Calculated properties

wurtsalt ZnZrN2 / harmonic phonons in HSE06 (as a correction to r²SCAN's) / lowest optical phonon at Γ (negative if imaginary) by HSE06 103 cm⁻¹ / highest phonon at Γ without the LO shift by HSE06 696 cm⁻¹ / lowest phonon among the waves that double the cell (negative if imaginary) by HSE06 60 cm⁻¹ / most imaginary phonon (negative, or 0 if there is none) by HSE06 0 cm⁻¹ / top of the phonon spectrum by HSE06 748 cm⁻¹ / mean phonon frequency by HSE06 345 cm⁻¹
Y2ZrO5 in Pnma / harmonic phonons in HSE06 (as a correction to r²SCAN's) / lowest optical phonon at Γ (negative if imaginary) by HSE06 71 cm⁻¹ / highest phonon at Γ without the LO shift by HSE06 670 cm⁻¹ / lowest phonon among the waves that double the cell (negative if imaginary) by HSE06 66 cm⁻¹ / most imaginary phonon (negative, or 0 if there is none) by HSE06 0 cm⁻¹ / top of the phonon spectrum by HSE06 682 cm⁻¹ / mean phonon frequency by HSE06 344 cm⁻¹
DyInO3 in Pnma / harmonic phonons in HSE06 (as a correction to r²SCAN's) / lowest optical phonon at Γ (negative if imaginary) by HSE06 43 cm⁻¹ / highest phonon at Γ without the LO shift by HSE06 643 cm⁻¹ / lowest phonon among the waves that double the cell (negative if imaginary) by HSE06 -30 cm⁻¹ / most imaginary phonon (negative, or 0 if there is none) by HSE06 -30 cm⁻¹ / top of the phonon spectrum by HSE06 654 cm⁻¹
Ca3WO6 in R-3, No. 148, element: O / harmonic phonons in HSE06 (as a correction to r²SCAN's) / lowest optical phonon at Γ (negative if imaginary) by HSE06 104 cm⁻¹ / highest phonon at Γ without the LO shift by HSE06 828 cm⁻¹ / lowest phonon among the waves that double the cell (negative if imaginary) by HSE06 72 cm⁻¹ / most imaginary phonon (negative, or 0 if there is none) by HSE06 0 cm⁻¹ / top of the phonon spectrum by HSE06 833 cm⁻¹ / mean phonon frequency by HSE06 347 cm⁻¹; vs expt.: Ca3WO6 (P21/c): highest zone-centre phonon = 811 cm⁻¹ (powder, Raman)